DFT results

Compound & Symmetry & System & Theory & Result & lab value \\
\hline
Co$_{3}$Ag$_{3}$Cu$_{2}$ intermetallic & R3m & Mn$_{Cu}$ defect (next to 6 Co and 6 Cu), 12.5% Mn doping & r²SCAN & cell length a 2.684 angstrom; lattice parameter c 52.56 angstrom; avg. dopant–NN distance (12 neighbors) 2.622 angstrom; ΔV/V (per-atom volumes) 0.692 % & - \\
FeSi-type RuGe & - & Sn$_{Ge}$ defect, 12.5% Sn doping & r²SCAN & cell length a 4.896 angstrom; avg. dopant–NN distance (13 neighbors) 2.850 angstrom; ΔV/V (per-atom volumes) 2.617 % & - \\
vanadium molybdenum chromium nitride VMo$_{2}$CrN$_{4}$ & P3m1 & Ti$_{V}$ defect, 1 out of 4 & GGA-PBEsol & cell length a 2.783 angstrom; lattice parameter c 10.82 angstrom; avg. dopant–NN distance (6 neighbors) 2.089 angstrom; ΔV/V (per-atom volumes) 0.903 % & - \\
CuAu-type NiPt & - & Na$_{Ni}$ defect, 1 out of 16 & GGA-PBEsol & cell length a 2.689 angstrom; lattice parameter c 3.595 angstrom; avg. dopant–NN distance (12 neighbors) 2.686 angstrom; ΔV/V (per-atom volumes) 1.223 % & - \\
Ge$_{11}$Si & P-4m2 & - & r²SCAN & cell length a 4.002 angstrom; lattice parameter c 16.91 angstrom & - \\
Y6Sc6ON11 & C2 & middle pair & r²SCAN & cell length a 10.55 angstrom; unit-cell parameter b 14.06 angstrom; lattice parameter c 9.422 angstrom; closest separation of the O atom pair 4.549 angstrom & - \\
hafnium zirconium iridium antimonide Hf$_{3}$Zr$_{3}$IrSb$_{2}$ & P31m & - & r²SCAN & cell length a 7.818 angstrom; lattice parameter c 3.657 angstrom & - \\
calcium hafnium sulfide CaHf$_{4}$S$_{8}$ & R-3m & Ti$_{Hf}$ defect (site 1 of 2), 1 out of 8 & r²SCAN & cell length a 7.195 angstrom; lattice parameter c 19.90 angstrom; avg. dopant–NN distance (6 neighbors) 2.500 angstrom; ΔV/V (per-atom volumes) -1.138 % & - \\
PtCuAl intermetallic & P-3m1 & Ni$_{Pt}$ defect, 1 out of 12 & r²SCAN & cell length a 4.234 angstrom; lattice parameter c 5.221 angstrom; avg. dopant–NN distance (14 neighbors) 2.764 angstrom; ΔV/V (per-atom volumes) -0.881 % & - \\
B6As5Sb & Pm & - & r²SCAN & cell length a 5.963 angstrom; unit-cell parameter b 3.439 angstrom; lattice parameter c 8.426 angstrom & - \\
RbHgSbSe$_{3}$ & P2$_{1}$/c & - & HSE & cell length a 8.004 angstrom; unit-cell parameter b 11.47 angstrom; lattice parameter c 9.048 angstrom; D$_{calc}$ 5.369 g cm⁻³; ⟨d$_{NN}$⟩ 2.760 angstrom; conventional-cell β 106.2 degrees & a = 7.758, b = 11.234, c = 8.849 Å (X-ray diffraction, on the paper's own axes) \\
calcium platinum lead oxide CaPtPb$_{2}$O$_{6}$ & Cmmm & - & r²SCAN & cell length a 7.566 angstrom; unit-cell parameter b 10.69 angstrom; lattice parameter c 3.490 angstrom & - \\
HfCuSn & P4/nmm & - & GGA-PBEsol & cell length a 3.967 angstrom; lattice parameter c 6.936 angstrom & - \\
chalcopyrite silver aluminum telluride & - & Hf$_{Al}$ defect, 1 out of 10 & HSE & cell length a 6.385 angstrom; lattice parameter c 12.24 angstrom; avg. dopant–NN distance (4 neighbors) 2.777 angstrom; ΔV/V (per-atom volumes) 1.180 % & - \\
BaMg2Bi2 & I4/mmm & - & HSE & cell length a 4.646 angstrom; lattice parameter c 15.03 angstrom; D$_{calc}$ 6.183 g cm⁻³; ⟨d$_{NN}$⟩ 3.128 angstrom; shortest interatomic distance 2.958 angstrom & BaMg2Bi2 (Al2CaSi2 type, P-3m1): density = 5.95 g/cm³ (X-ray density) \\
lithium hafnium nitride LiHf$_{2}$N$_{3}$ & C2/m & - & r²SCAN & cell length a 5.552 angstrom; unit-cell parameter b 3.206 angstrom; lattice parameter c 7.715 angstrom; D$_{calc}$ 9.816 g cm⁻³; ⟨d$_{NN}$⟩ 2.177 angstrom; average distance between Hf and its 6 nearest neighbours 2.213 angstrom & - \\
211 MAX phase vanadium aluminum carbide & - & Mg$_{V}$ defect, 1 out of 16 & r²SCAN & cell length a 2.895 angstrom; lattice parameter c 13.22 angstrom; avg. dopant–NN distance (3 neighbors) 2.153 angstrom; ΔV/V (per-atom volumes) 1.518 % & - \\
CoNiAgCu intermetallic & Pmm2 & Pd$_{Ag}$ defect, 1 out of 8 & r²SCAN & cell length a 2.617 angstrom; unit-cell parameter b 4.350 angstrom; lattice parameter c 4.445 angstrom; avg. dopant–NN distance (12 neighbors) 2.604 angstrom; ΔV/V (per-atom volumes) -0.294 % & - \\
Pd$_{2}$Al intermetallic & Pnma & Zn$_{Al}$ defect, 1 out of 8 & GGA-PBEsol & cell length a 5.379 angstrom; unit-cell parameter b 4.065 angstrom; lattice parameter c 7.753 angstrom; avg. dopant–NN distance (10 neighbors) 2.658 angstrom; ΔV/V (per-atom volumes) -0.086 % & - \\
Ti4CoAl3 & Cm & - & r²SCAN & cell length a 10.54 angstrom; unit-cell parameter b 3.023 angstrom; lattice parameter c 9.085 angstrom; D$_{calc}$ 4.483 g cm⁻³; ⟨d$_{NN}$⟩ 2.610 angstrom; conventional-cell β 122.0 degrees & - \\
RuCoCu2 & P4/mmm & - & GGA-PBEsol & cell length a 2.495 angstrom; lattice parameter c 7.589 angstrom & - \\
cadmium gallium bismuth sulfide CdGa$_{4}$Bi$_{4}$S & Cm & - & GGA-PBEsol & cell length a 7.669 angstrom; unit-cell parameter b 4.429 angstrom; lattice parameter c 18.05 angstrom & - \\
ordered CdS$_{0.25}$Se$_{0.75}$ & P3m1 & Ga$_{Cd}$ defect (site 3 of 8), 1 out of 24 & r²SCAN & cell length a 4.293 angstrom; lattice parameter c 27.99 angstrom; avg. dopant–NN distance (4 neighbors) 2.500 angstrom; ΔV/V (per-atom volumes) -0.166 % & - \\
inverse trirutile WV$_{2}$O$_{6}$ & - & - & r²SCAN & cell length a 4.622 angstrom; lattice parameter c 8.860 angstrom & a = 4.633 Å (295 K, powder X-ray diffraction) \\